HfTiCrN₃ (P3m1, trigonal), +2.4% [0001] uniaxial strain by r2SCAN+rVV10 → DOS near E_F (about ±0.4 eV) 0.278 states/eV per atom, maximum local spin moment 2.512 Bohr magnetons
BiScBa₂O₆ (P4/mmm, tetragonal) by SevenNet-l3i5 (machine-learned potential) → E_form -2.37 eV/atom
CdCoAl4 (Pmma) by PBE → average volume per atom 16.6 Å³/atom
rutile GeO₂, ε_biax = +1.6% in the (001) plane by PBE → lattice parameter a 4.558 Å, cell parameter along the c axis 2.882 Å, crystal density 5.804 g/cc, average distance from each atom to its closest neighbor 1.897 Å, minimum first-shell coordination distance d_min of O 1.897 Å, longest O bond length in the first coordination shell 1.989 Å [expt.: unstrained GeO2 (P42/mnm): a = 4.397, c = 2.862 Å (diffraction); unstrained GeO2 (tetragonal, P42/mnm): density = 6.3 g/cm³]
NaSi₂N₃ (Cmc2₁, orthorhombic) by LDA → average volume per atom 10.3 Å³/atom [expt.: volume = 10.59 Å³/atom (293 K, diffraction)]
ordered ZnS₀.₅Te₀.₅ (R3m, rhombohedral), +1.5% [0001] uniaxial strain by MACE-MPA-0 (machine-learned potential) → E_strain 1.525 meV per atom, uniaxial normal stress (compression negative) 1.318 GPa
ordered MnSi₀.₂₅Ge₀.₇₅ (R3, rhombohedral) by PET-OMat-S (machine-learned potential) → E_form -0.21 eV/atom
MgZn3O4 (P3m1), -0.5% biaxial strain in the (0001) plane by PBE → lattice parameter a 3.276 Å, cell parameter along the c axis 10.57 Å, crystal density 4.807 g/cc, average distance from each atom to its closest neighbor 1.995 Å, minimum first-shell coordination distance d_min of Mg 1.980 Å, longest Mg bond length in the first coordination shell 1.997 Å
Al₄Pd₃Co₂Ba₂ (Cmce, orthorhombic) by PBE → lattice parameter a 10.38 Å, b lattice parameter 14.30 Å, cell parameter along the c axis 5.911 Å
NiCoPd (P6̄m2, hexagonal) by EAM (force field) (remark: without LO-TO splitting) → highest optical phonon frequency at Γ 276 cm⁻¹
Li₄Ag₃InS₄ (P4̄3m, cubic) by LDA → E_form -0.66 eV/atom
ordered Mg₀.₇₅Zn₀.₂₅S₀.₅Se₀.₅ (I4/mmm, tetragonal), +2.25% uniaxial deformation along [100], cell otherwise fixed by r²SCAN → average electron effective mass 0.27 mₑ